ZrSi2 (Cmcm), -1% (001) biaxial strain
functional: GGA-PBEsol
cell volume per atom: 16.1 A^3/atom
experimental value: unstrained ZrSi2 (Cmcm): volume 16.79 Å³/atom (diffraction)

HfS (I41md)
functional: LDA
cell volume per atom: 16.3 A^3/atom

BeAl2Se4 (I-4)
functional: r²SCAN+rVV10
cell volume per atom: 22.1 A^3/atom

Pd8SnGe (C2/m)
functional: r²SCAN
cell volume per atom: 16.6 A^3/atom

Ti2Pt2NiCuAl2 (P-4m2)
functional: r²SCAN
cell volume per atom: 14.1 A^3/atom

Nb2MnVPt4 (Cmmm)
functional: SevenNet-l3i5 (machine-learned potential)
cell volume per atom: 15.5 A^3/atom

Cs2HgPbS4 (C2)
functional: PET-OMat-S (machine-learned potential)
cell volume per atom: 35.1 A^3/atom

cubic InN, -1.5% (110) biaxial strain
functional: vdW-DF3-opt1
cell volume per atom: 15.3 A^3/atom
experimental value: unstrained InN (P63mc): volume 15.39 Å³/atom (diffraction)

Mg6SSe5 (C2/m)
functional: PET-OMat-S+D3(BJ) (machine-learned potential)
cell volume per atom: 19.5 A^3/atom

Ba2CdTe2F2 (P-4m2)
functional: SevenNet-0 (machine-learned potential)
cell volume per atom: 29.4 A^3/atom

Hf3GeSn2 (P3m1)
functional: HSE03
cell volume per atom: 25.1 A^3/atom

NiCu (P-6m2)
functional: vdW-DF2
cell volume per atom: 12.4 A^3/atom